Compound  Symmetry  Case  Method  Remark  Theoretical band gap [eV]  experiment
WMoS4  Cm  -  rev-vdW-DF2  -  0.90  WMoS4 (alloy, P63/mmc): band gap = 1.4 eV (photoluminescence at ambient conditions)
rhombohedral LaCr2AlO6  R3  -  HSEsol  not the ground state  3.91  -
rhombohedral Fe4CoAl2  R-3m  -  DFT-PBEsol  -  0.00  -
trigonal GePb8C3  P3m1  -1% biaxial strain in the (0001) plane  LAK  -  0.00  -
CuAu-ordered InGaP2  P-4m2  -  DFT (LDA)  -  0.93  InGaP2 (phase not stated): band gap = 1.83 eV (p-type)
cubic RhNiZnGa  F-43m  +1.2% biaxial strain in the (110) plane  hybrid DFT (HSE06)  -  0.00  -
orthorhombic Ti4Pd2Si3Ge  Amm2  -  HSEsol  -  0.00  -
tetragonal AuCu2GaS4  I-42m  +2% biaxial strain in the (001) plane  MS-PBEl  -  0.00  -
Ru2NiSi2  P3m1  -  DFT (r2SCAN)  -  0.00  -
orthorhombic YbCuIn2  Cmcm  -  hybrid DFT (HSE06)  -  0.00  -
triclinic KPH  P1  -1.5% uniaxial strain along [100]  evGW0@r2SCAN  -  3.90  -
tetragonal AlW7  P4/mmm  -  hybrid DFT (HSE06)  -  0.00  -
cubic Cs2NpI6  Fm-3m  -  sX-LDA  -  1.19  -
tetragonal Cs2InF5  P4/mmm  -  DFT (r2SCAN)  -  5.87  -
orthorhombic Cu2TiSe2Te  Imm2  -1.5% biaxial strain in the (001) plane  DFT (LDA)  -  0.30  -
γ-Fe  -  -  hybrid DFT (HSE06)  -  0.00  band gap = 0 eV (gamma, metallic, no gap)